Simulation summary

formula  symmetry  system  experiment  theory  remark  result
CuI  -  sheet, +3% uniaxial strain in its plane, at right angles to a shortest lattice vector, other dimensions held  -  GLLB-SC  -  theoretical band gap 4.2 eV
Ba2SrTi3O9  Pmm2  -1.2% uniaxial strain along [001]  -  SevenNet-l3i5+D3(BJ) (machine-learned potential)  -  energy relative to the unstrained cell 0.592 meV/atom; uniaxial stress, positive in tension -1.324 GPa
WMo3Te8  Imm2, no. 44  -2.4% biaxial strain in the (010) plane, other dimensions held  -  rVV10  -  mean in-plane stress, positive in tension -3.858 GPa
zinc-blende SnSi  -  -1.5% biaxial strain in the (111) plane  -  PET-MAD-S 1.6+D3(BJ) (machine-learned potential)  -  energy relative to the unstrained cell 4.498 meV/atom; mean in-plane stress, positive in tension -1.847 GPa
pyrite-type palladium disulfide  Pa-3, no. 205  -  -  MACE-MPA-0 (machine-learned potential)  doubtful: the cell is unstable against strain in DFT  longitudinal speed of sound in a polycrystal 4.087 km/s; transverse speed of sound in a polycrystal 1.817 km/s; elastic Debye temperature 235.8 K
MgHgS2  R3m, no. 160  -  -  PET-MAD-S 1.6 (machine-learned potential)  without LO-TO splitting  highest zone-center phonon frequency 333 cm-1
Al3N2Sb  P3m1, no. 156  -  -  HSEsol  -  theoretical band gap 0.0 eV
In3GaP4  Cm, no. 8  +1% uniaxial strain along [001], other dimensions held  In0.75Ga0.25P (P63mc): band gap = 1.6 eV (nanostructure, 10 K, photoluminescence assigned to band-to-band emission)  HSE06@PBE  -  theoretical smallest direct gap 1.237 eV